Simulation summary

Cu2ZnGeTe4 in I-4, +1% biaxial strain in the (110) plane by HSE06 -> atomic volume 27.9 Å3/atom
Au<sub>3</sub>NbS<sub>3</sub>Te in R3m by HISS -> elastic constant C<sub>33</sub> 45.45 GPa, elastic constant C<sub>44</sub> 23.03 GPa, maximum zone-centre phonon frequency ω<sub>max</sub> of the modelled cell 406.6 cm⁻¹, ν<sub>VRH</sub> 0.260, polycrystalline longitudinal sound velocity 2.933 km s⁻¹, transverse wave speed c<sub>T</sub> in a polycrystalline solid 1.671 km s⁻¹
CaPdAg<sub>4</sub> in F-43m, under biaxial strain of +1% in the (111) plane by r²SCAN -> lowest Γ-point phonon frequency excluding acoustic modes (imaginary reported as negative) 29.13 cm⁻¹
Mg<sub>4</sub>SSe<sub>2</sub>Te in R3m by r2SCAN+SOC -> atomic volume 27.1 Å3/atom
CaBeSbH in P3m1 by PBEsol on HSE06 bands + spin-orbit coupling -> one-third of the trace of the electron mobility tensor at 300 K 92.33 cm²/(V s), 300 K electron mobility parallel to the basal plane 106.8 cm²/(V s), 300 K electron mobility along the crystallographic c-axis 63.29 cm²/(V s), orientation-averaged mobility of holes at 300 K 227.9 cm²/(V s), hole drift mobility μ<sub>p</sub> (⊥ c, T = 300 K) 296.4 cm²/(V s), hole mobility μ<sub>h</sub> along [001] at 300 K 90.93 cm²/(V s)
B2NP in R3m by r²SCAN -> calculated band-gap energy 0.55 eV
MgCdZnSeS<sub>2</sub> in C2 by DD-r2SCANH -> calculated band-gap energy 3.37 eV
TaNb<sub>2</sub>Si<sub>3</sub>C<sub>6</sub> in P3m1 by PET-MAD-S 1.6 (machine-learned potential) -> elastic constant C<sub>44</sub> 73.82 GPa, ν<sub>VRH</sub> 0.278, polycrystalline longitudinal sound velocity 7.634 km s⁻¹, transverse wave speed c<sub>T</sub> in a polycrystalline solid 4.231 km s⁻¹, Debye temperature (elastic) 608.7 K
ScBi3As4O16 in P2 by GW (G0W0@r2SCAN) -> calculated band-gap energy 4.67 eV
HgZn2S2Te in Imm2 by BEEF-vdW -> DOS within ~0.2 eV of E<sub>F</sub> 0.055 states/eV per atom
Sr2SH2 in P-3m1 by PET-OMAD-S (machine-learned potential) -> bulk elastic modulus 41 GPa
CaAuSi in P4/nmm by r²SCAN -> calculated band-gap energy 0.00 eV
YGaN2 in P-4m2 by PBEsol -> Debye temperature (elastic) 340.5 K
Mo<sub>2</sub>CSi in P6<sub>3</sub>/mmc by HSE12 -> lowest Γ-point phonon frequency excluding acoustic modes (imaginary reported as negative) 77.66 cm⁻¹
Co<sub>2</sub>AlGe<sub>2</sub> in P-3m1 by HSE06 (remark: without LO-TO splitting) -> highest-frequency Γ mode without LO–TO splitting 358 cm⁻¹
Cs2PoBr6 in Fm-3m by rMS-RPBEl -> atomic volume 48.5 Å3/atom [experiment: volume 36.87 Å³/atom (diffraction)]